Computed values

With PBE+D3(BJ), we obtain for CuPt-ordered GaAlAs2 in R3m (+1% biaxial strain in the (0001) plane) a volume of 23.2 Å³/atom.
With DFT-PBEsol, we obtain for ordered Sn0.25Si0.75C in P-43m (at a pressure of 4 GPa) a volume of 11.3 Å³/atom.
With MACE-MPA-0 (machine-learned potential), we obtain for Pt3GeSi in Cmcm (-2% isotropic strain within the (001) plane) a volume of 15.5 Å³/atom.
With PET-OMat-S+D3(BJ) (machine-learned potential), we obtain for Ga3AlN4 in Cm (+1% biaxial strain in the (001) plane) a volume of 11.4 Å³/atom.
With SevenNet-l3i5 (machine-learned potential), we obtain for Ta2Nb3N5 in C2/m a volume of 11.0 Å³/atom.
With PET-OMAD-S (machine-learned potential), we obtain for ordered SnS0.5Te0.25Se0.25 in Pm (at a pressure of 1.5 GPa) a volume of 25.2 Å³/atom.
Calculations on Cd2Au in I4/mcm with AM05 yield a volume of 20.3 Å³/atom.
Calculations on ordered W0.875Mo0.125 in P-4m2 (uniaxial [110] strain of -1%) with PET-MAD-S 1.6 (machine-learned potential) yield a volume of 16.1 Å³/atom.
Calculations on Pt3IrSi4 in Pm (+1.5% biaxial strain in the (001) plane) with MACE-MPA-0 (machine-learned potential) yield a volume of 15.3 Å³/atom.
Calculations on anatase TiO2 in I41/amd (+2% uniaxial strain along [110]) with GFN1-xTB (tight binding) yield a volume of 10.2 Å³/atom. Experimentally, unstrained TiO2 (I41/amd) has a volume of 11.35 Å³/atom (298 K, diffraction).
Calculations on WMo2N3 in P6_3/mmc (at a pressure of 5 GPa) with DFT-r2SCAN yield a volume of 9.9 Å³/atom.
Calculations on SnO (tin monoxide) in Cmce (initial space group Cmc21) with vdW-DF yield a volume of 21.3 Å³/atom. Measurements on SnO (P4/nmm) find a volume of 17.46 Å³/atom (diffraction).
With PET-OMat-S (machine-learned potential), we obtain for CoFe in Pm-3m (uniaxial [111] strain of +1%) a volume of 11.5 Å³/atom. In the lab, unstrained CoFe (Pm-3m) shows a volume of 11.66 Å³/atom (diffraction).
With DFT-PBEsol, we obtain for W3NbGeSi7 in I4mm a volume of 13.8 Å³/atom.
Calculations on NaCuS in P4/nmm with PET-OMat-S (machine-learned potential) yield a volume of 16.9 Å³/atom.
Calculations on FeNi4 in C2/m with CHGNet 0.3.0 (machine-learned potential) yield a volume of 10.8 Å³/atom.